{"compound": "trigonal Ti9Mn3CN2", "space_group": "No. 164", "method": "MACE-MPA-0 (machine-learned potential)", "incompressibility [GPa]": 146}
{"compound": "Ba2SrIn2As4", "space_group": "C2/m", "system": "+2.4% biaxial strain in the (001) plane, other dimensions held", "method": "TPSS", "calculated smallest valence-to-conduction band gap at the same k-point [eV]": 0.235}
{"compound": "TlCaSbCl6", "space_group": "P312", "method": "PBEsol", "E_form [eV per atom]": -1.46}
{"compound": "rhombohedral Sr4Te3", "space_group": "No. 166", "system": "-1.6% uniaxial strain along [1-100]", "method": "r2SCAN+D3(BJ)-ATM", "atomic volume [A^3/atom]": 40.5}
{"compound": "Ir2Rh3Pt2", "space_group": "C2/m", "method": "PBEsol", "E_form [eV per atom]": 0.00}
{"compound": "tetragonal beryllium oxide", "space_group": "No. 136", "system": "+2% biaxial strain in the (100) plane", "method": "HSE06", "calculated smallest valence-to-conduction band gap at the same k-point [eV]": 8.897, "direction-averaged hole mass mh (harmonic mean) [m_0]": 2.132, "optical transition energy (median) [eV]": 16.21, "strain energy per atom [meV atom⁻¹]": 7.454, "average of the two in-plane principal stresses (tension taken as positive) [GPa]": 8.547, "experiment": "unstrained BeO (P63mc): band gap 10.4 eV"}
{"compound": "rhombohedral ordered Mg0.25Cd0.5Zn0.25Te", "space_group": "No. 160", "system": "R3m order with 40% unlike pairs", "method": "PBEsol", "atomic volume [A^3/atom]": 32.4}
{"compound": "monoclinic Ti5WC2", "space_group": "No. 6", "method": "PET-OMat-S (machine-learned potential)", "incompressibility [GPa]": 145}
{"compound": "tetragonal CrRh2Pb", "space_group": "No. 139", "system": "on the lattice of CrRh2Sn", "method": "PBEsol", "density of states within about 0.4 eV of the Fermi energy [states/eV per atom]": 0.564, "largest atomic spin magnetic moment [μB]": 2.692, "MCA energy (positive for easy-axis anisotropy) [meV atom⁻¹]": -0.057, "Ku [MJ/m³]": -0.620, "local orbital moment on the most magnetic species [μB]": -0.011}
{"compound": "Y2W", "space_group": "I4/mmm", "system": "at 4 GPa", "method": "PBEsol", "remark": "doubtful: it relaxed to a cell whose proportions differ from the given one's by over 8%", "density of states within about 0.2 eV of the Fermi energy [states/eV per atom]": 1.406, "average band velocity magnitude at EF [10⁵ m/s]": 3.360}
{"compound": "monoclinic HgAsP", "space_group": "No. 5", "system": "-3.6% uniaxial strain along [010], other dimensions held", "method": "HSE06", "density of states within about 0.2 eV of the Fermi energy [states/eV per atom]": 0.222}
{"compound": "tetragonal Ca4Ti3O10", "space_group": "No. 139", "method": "r2SCAN", "E_form [eV per atom]": -3.41, "experiment": "Ca4Ti3O10 (Pbca): formation enthalpy -5664.7 kJ/mol (298 K)"}
{"compound": "orthorhombic Sc3Sb2Se", "space_group": "No. 71", "method": "r2SCAN+SOC", "atomic volume [A^3/atom]": 23.8}
{"compound": "NiZnAs", "space_group": "F-43m", "method": "LDA", "remark": "doubtful: it includes the strain energy of another functional's geometry", "E_form [eV per atom]": -0.24}
{"compound": "Ti2BN", "space_group": "Cmcm", "system": "-1.5% uniaxial strain along [010]", "method": "PET-OMat-S (machine-learned potential)", "atomic volume [A^3/atom]": 10.1}
{"compound": "NiCo2Ge2", "space_group": "P4/mbm", "method": "vdW-DF-C09", "calculated VBM–CBM gap [eV]": 0.00}
{"compound": "gamma''-NbNi3", "system": "+0.75% biaxial strain in the (001) plane", "method": "r2SCAN", "calculated VBM–CBM gap [eV]": 0.00}
{"compound": "Fe3N8", "space_group": "R-3m", "system": "spins parallel", "method": "LDA", "net magnetic moment μ [μB/atom]": 0.32}
{"compound": "C2H4O2SSe", "space_group": "Pc", "system": "-3% uniaxial strain along [010], other dimensions held", "method": "r2SCAN+D3(BJ)", "remark": "doubtful", "direction-averaged hole mass mh (harmonic mean) [m_0]": 1.514}
{"compound": "NaIrS2", "space_group": "P-3m1", "method": "WC", "calculated smallest valence-to-conduction band gap at the same k-point [eV]": 1.180}
{"compound": "ThSi2-type YSi2", "space_group": "I41/amd", "system": "+1% biaxial strain in the (110) plane, other dimensions held", "method": "MN12-SX", "calculated VBM–CBM gap [eV]": 0.00, "experiment": "unstrained YSi2 (phase not stated): band gap 0 eV (metallic, no gap)"}
{"compound": "triclinic C3Se8", "space_group": "No. 2", "method": "PET-OMat-S+D3(BJ) (machine-learned potential)", "remark": "without LO-TO splitting", "maximum zone-center phonon frequency (no LO-TO splitting) [cm-1]": 1398}
{"compound": "tetragonal lithium oxide", "space_group": "No. 141", "method": "PBEsol", "calculated VBM–CBM gap [eV]": 0.98, "experiment": "Li2O (Fm-3m): band gap 8.0 eV"}
{"compound": "cubic Cs2PdH6", "space_group": "No. 225", "method": "r2SCAN", "elastic stiffness coefficient c44 [GPa]": 5.47, "Voigt-Reuss-Hill Poisson ratio ν_VRH": 0.321, "polycrystalline longitudinal sound velocity [km s⁻¹]": 2.431, "S-wave velocity of the polycrystalline material [km s⁻¹]": 1.248, "θD from elastic constants [K]": 152.7}
{"compound": "rhombohedral Al7As4Sb3", "space_group": "No. 146", "system": "+2.4% uniaxial strain along [0001]", "method": "r2SCAN", "direction-averaged hole mass mh (harmonic mean) [m_0]": 0.245, "strain energy per atom [meV atom⁻¹]": 5.404, "uniaxial tensile stress (negative in compression) [GPa]": 2.825}
{"compound": "tetragonal MgBeZn2S4", "space_group": "No. 121", "method": "PBEsol", "calculated smallest valence-to-conduction band gap at the same k-point [eV]": 2.910}
{"compound": "monoclinic bismuth niobate", "space_group": "No. 15", "method": "HSE06", "E_form [eV per atom]": -2.18}
{"compound": "trigonal FeMn2Pt3", "space_group": "No. 156", "method": "MACE-MPA-0 (machine-learned potential)", "remark": "not the ground state", "atomic volume [A^3/atom]": 14.5}
{"compound": "orthorhombic Nb3GaN", "space_group": "No. 63", "system": "+1.6% biaxial strain in the (001) plane, other dimensions held", "method": "optB88-vdW", "density of states within about 0.2 eV of the Fermi energy [states/eV per atom]": 0.498}
{"compound": "monoclinic ordered Cd0.5Zn0.5Se0.75Te0.25", "space_group": "No. 5", "method": "LDA", "remark": "doubtful: it includes the strain energy of another functional's geometry", "E_form [eV per atom]": -0.53}
{"compound": "monoclinic LiAgPb2S3", "space_group": "No. 8", "method": "PBEsol", "calculated smallest valence-to-conduction band gap at the same k-point [eV]": 0.998}
{"compound": "TiRu2Si", "space_group": "Fm-3m", "system": "+1% uniaxial strain along [110]", "method": "TM", "calculated VBM–CBM gap [eV]": 0.00, "experiment": "unstrained TiRu2Si (Fm-3m): band gap 0.24 eV (polycrystal)"}